DFT results

Compound, Space group, System, expt., Functional, Remark, Result
Mg2MnB6, C2/m, -, -, PBEsol, -, average DOS within approximately ±0.2 eV of the Fermi level 0.269 states/eV per atom; spin polarization near E_F 5.32 %; maximum local spin moment 3.125 μ_B
Sc4AsN3, Cm, -, -, PET-MAD-S 1.6 (machine-learned potential), -, Hill shear modulus 25.62 GPa; modulus of elasticity (Hill average) 69.52 GPa; ν_VRH 0.357; longitudinal sound velocity v_l (polycrystalline) 5.655 km/s; polycrystalline shear wave velocity 2.669 km/s; elastic Debye temperature θ_D 346.9 K
Bi2FeAlO6, R3, -, -, MACE-MPA-0+D3(BJ) (machine-learned potential), -, Hill shear modulus 55.26 GPa; modulus of elasticity (Hill average) 142.1 GPa; elastic stiffness constant C11 231.2 GPa; elastic stiffness constant C12 112.1 GPa; elastic stiffness constant C13 44.72 GPa; elastic stiffness constant C33 164.6 GPa
ZrHf3Si2Ge2, "Pm, monoclinic", -, -, SevenNet-l3i5 (machine-learned potential), without LO-TO splitting, maximum zone-center phonon frequency (no LO-TO splitting) 342 cm-1
Ce2Sb, I4/mmm, -, -, LDA, -, average DOS within approximately ±0.2 eV of the Fermi level 4.102 states/eV per atom; spin polarization near E_F 53.26 %; maximum local spin moment 0.852 μ_B
L10 AuCu, "P4/mmm, tetragonal", "(001) in-plane biaxial strain of +1%, no out-of-plane cell relaxation", -, EAM (force field), -, "total energy per atom referenced to zero strain 3.609 meV per atom; average in-plane normal stress (+ tensile, − compressive) 3.957 GPa"
HfZr, "P-6m2, hexagonal", "(0001) in-plane biaxial strain of +3%, no out-of-plane cell relaxation", -, PBEsol, without LO-TO splitting, maximum zone-center phonon frequency (no LO-TO splitting) 120 cm-1
Ga4Al2P5As, Cm, +1% biaxial strain in the (001) plane, -, RPBE, -, cell volume per atom 22.4 Å³ per atom
Sc2InN3, "Immm, orthorhombic", -1.2% biaxial strain parallel to (001), -, RPBE, -, "total energy per atom referenced to zero strain 4.363 meV per atom; average in-plane normal stress (+ tensile, − compressive) -4.811 GPa"
CuMg, "Pm-3m, cubic", +0.75% [001]/[110] shear strain, -, PBEsol, -, lowest optical-branch frequency at the BZ center (negative for an imaginary mode) 240.4 cm-1
delafossite CuScO2, "R-3m, rhombohedral", -, "optical gap 3.88 eV (3-layer polytype, powder, UV-vis absorption spectra)", HSE06, -, calculated VBM–CBM gap 3.60 eV
SiGe, "P6_3mc, hexagonal", -1.5% biaxial strain parallel to (0001), -, PBEsol, -, calculated min. direct gap 0.412 eV
ZrTaNb2N4, "P3m1, trigonal", -2.4% biaxial strain parallel to (0001), -, LDA, -, "average DOS within approximately ±0.2 eV of the Fermi level 0.183 states/eV per atom; total energy per atom referenced to zero strain 29.97 meV per atom; average in-plane normal stress (+ tensile, − compressive) -19.55 GPa"
MgSiNSb, "P3m1, trigonal", [0001] axis strained uniaxially by +1%, -, LDA (VWN), doubtful: the gap is so narrow that the bands may be crossed or inverted, calculated VBM–CBM gap 0.03 eV
Ge3Sn, "P-4m2, tetragonal", -, -, PBEsol, -, average DOS within approximately ±0.2 eV of the Fermi level 0.071 states/eV per atom
Ni2STe, "R3m, rhombohedral", "(0001) in-plane biaxial strain of -3.6%, no out-of-plane cell relaxation", -, PBE+D3(BJ), -, average nearest-neighbor distance ⟨d_NN⟩ 2.279 Å; shortest center-to-vertex distance in the Ni coordination polyhedron 2.137 Å; distance from Ni to its farthest first-shell neighbor 2.433 Å
SiO2, "P6_222, hexagonal", +2% biaxial strain parallel to (0001), unstrained SiO2 (P6222): volume 13.23 Å³/atom (diffraction), PBEsol, -, cell volume per atom 14.0 Å³ per atom
BaSrAu10, "P6/mmm, hexagonal", [0001] axis strained uniaxially by -1.6%, -, WC, -, average DOS within approximately ±0.4 eV of the Fermi level 0.376 states/eV per atom
In2GaAlS6, "P-6m2, hexagonal", -, -, PBE, -, Hill shear modulus 29.08 GPa; modulus of elasticity (Hill average) 77.17 GPa; elastic stiffness constant C11 107.9 GPa; elastic stiffness constant C12 72.86 GPa; elastic stiffness constant C13 42.50 GPa
galena (PbS), Fm-3m, started as R3m, band gap 0.4 eV (galena), GW (G₀W₀@PBE), -, calculated VBM–CBM gap 0.62 eV
Al2PAs, "P-4m2, tetragonal", [110] axis strained uniaxially by -1%, -, GW (G₀W₀@PBEsol), -, calculated VBM–CBM gap 1.97 eV
Co3Cu3Sn2, "Amm2, orthorhombic", -, -, RPBE, -, average DOS within approximately ±0.2 eV of the Fermi level 0.965 states/eV per atom; spin polarization near E_F -46.73 %; maximum local spin moment 1.099 μ_B
Cd4STe3, Pmm2, -, -, PBEsol, -, elastic Debye temperature θ_D 170.9 K
B2 TiRu, -, -, -, MACE-MPA-0 (machine-learned potential), without LO-TO splitting, maximum zone-center phonon frequency (no LO-TO splitting) 209 cm-1